compound	symmetry	system	functional	remark	valence band maximum below the vacuum level [eV]	experiment
low cristobalite (SiO₂)	-	(001) surface plane, 12.0 Å film	LDA	-	8.2	SiO2 (amorphous): ionisation energy 9.4 eV
Al₃As₂Sb (112̄0) surface	P3m1	4.1 Å film	PBEsol	-	5.5	-
InGaN₂	-	(112̄0) slab, about 8 Å thick (on the ordered crystal's own axes)	HSE06@PBE	-	6.1	-
WMoTe₄	-	neutral molybdenum-on-tungsten antisite defect (MoW) in a sheet, under +0.8% of biaxial strain in its plane, 36-atom cell	HSE06	-	5.2	-
Si₃Ge₂Sn (112̄0) surface	P3m1	8.1 Å film, hydrogen-capped	LDA	-	4.7	-
SbOBr	P4/nmm	sheet, 2 layers	PBE+rVV10L	-	6.6	-
Bi₂InSbTe₆	-	neutral antimony-on-bismuth antisite defect (SbBi) (site 1 of 2) in a sheet, 20-atom cell	PW91	doubtful	5.3	-
BiSbS₃	Cm	2D slab, 2 layers	r2SCAN	doubtful	6.4	-
Bi4SSe3Te2	C2/m	sheet, 1 layer	PBE+D4	-	5.4	-
hexagonal Na₃P (0001) surface	-	17.5 Å film	r2SCAN	-	2.7	-
anatase-type ZrO₂ (100) surface	I4₁/amd	6.0 Å film	HSE06@PBE	-	7.7	-
MgCdZnO3	P3m1	(11-20) surface, 5.0 Å film	PBE	-	5.6	-
Li₂GeO₃ (110) surface	Cmc2₁	4.8 Å film	HSE06@PBE	-	7.3	-
AgP₂SbSe₆	C2	2D slab, 2 layers	r2SCAN+D3(BJ)	-	5.5	-
β-Si₃N₄ (0001) surface	P6₃/m	4.4 Å film	HSE06@PBE	-	6.8	-
BN	-	2D slab	PBE0+D4	-	7.0	-
Sb2Se3	Pnma	sheet, 3 layers	HSE06@PBE	-	5.3	Sb2Se3 (orthorhombic, Pbnm setting, Pnma): ionisation energy 5.13 eV ((100) face, XPS valence band edge and secondary electron cut-off)
HfZrO₄ (010) surface	P2₁/m	7.1 Å film	HSE06@PBE	-	7.0	-
InSbSTe₂	R3m	2D slab, 1 layer	PBE+D3(BJ)	doubtful	5.4	-
NaPF6	Fm-3m	(001) surface, 11.7 Å film	PBEsol	-	9.4	-
SnGeS2Se2	Pm	sheet, 1 layer	HSE06@PBE	doubtful	6.6	-
delafossite LaCuO2	R-3m	(11-20) surface, 7.6 Å film	PBEsol	-	3.7	-
InAs	-	(110) slab, about 9 Å thick, with P for the outermost As	HSEsol	-	5.6	-
GaTe	-	2D slab	HSE06	-	5.4	-
HgZnO₂ (112̄0) surface	P3m1	5.0 Å film	PBE+D3	-	5.8	-
chalcopyrite MgSiP₂ (110) surface	-	8.1 Å film	LDA	-	5.6	-
Pb₂SSe (100) surface	P4/nmm	8.6 Å film	PBEsol	-	4.6	-
GaPO₄ (100) surface	I4̄	7.4 Å film	SCAN	-	9.0	-
SrSnO₂ (010) surface	P2₁/m	4.4 Å film	HSE06@PBE	-	5.1	-
4H-SnS₂	-	2D slab, 2 layers	PBEsol+D3	doubtful	6.6	SnS2 (P-3m1): ionisation energy 6.54 eV
Ga₂Al₃As₂Sb₃ (010) surface	Cm	6.4 Å film	PW91	-	4.9	-
AlBNSb	P3m1	(11-20) surface, 5.1 Å film	r2SCAN+rVV10	-	4.6	-